Calculated properties

| compound | symmetry | system | functional | result | measured |
|---|---|---|---|---|---|
| TeO₂ | No. 43 | (010)-oriented surface, t_film = 7.9 Å | DFT (PBEsol) | computed Eg (direct) 3.215 eV | bulk TeO2 (alpha-TeO2 (paratellurite), P41212): smallest direct gap = 3.79 eV (powder, diffuse reflectance spectroscopy) |
| BaSbO₃ | No. 12 | - | HSE06 hybrid DFT | computed band gap 1.4 eV | BaSbO3 (breathing-distorted cubic perovskite, Fm-3m): smallest direct gap = 2.54 eV (powder, 300 K, diffuse reflectance spectroscopy) |
| Hf₃Si | - | (100)-oriented slab, thickness ~11 Å, Zr replacing the outermost Hf atoms | r2SCAN meta-GGA | work function 3.6 eV | - |
| NbTi₂Ge₂ | No. 127 | (100)-oriented surface, t_film = 10.2 Å | r2SCAN+D3(BJ) | surface energy 2.8 J/m^2 | - |
| GaHf₂C | No. 160 | Si-on-Ga substitution, on 1 of 7 sublattice sites | PET-MAD-S 1.6 (machine-learned potential) | substitutional energy -0.1 eV | - |
| TiSi₂ | No. 153 | Re-on-Ti substitution, on 1 of 9 sublattice sites | PBEsol+SOC | density of states within about 0.4 eV of the Fermi energy 0.352 states/eV per atom | - |
| Te₆As₇P | No. 6 | - | HSE06+D3(BJ) | density of states within about 0.4 eV of the Fermi energy 0.144 states/eV per atom | - |
| Mg3HfZr2N6 | C2/m | - | r2SCAN meta-GGA | computed band gap 1.5 eV | - |
| Ga₂InAs₂Sb | No. 8 | - | HSE06 hybrid DFT | shortest nearest-neighbor distance 2.464 Å | - |
| Ca4Ag3Bi | R-3m | - | HSE06 hybrid DFT | incompressibility 34 GPa | - |
| InAu₄Sb | No. 13 | neutral antisite In on the Au sublattice (site 2 of 2), 24-atom supercell | TASK | density of states within about 0.4 eV of the Fermi energy 0.319 states/eV per atom | - |
| Sb₄O₅Cl₂ | No. 14 | Se-on-Cl substitution, on 1 of 8 sublattice sites | TASK | net spin magnetisation per cell 1.018 Bohr magnetons; largest on-site spin moment 0.361 Bohr magnetons | - |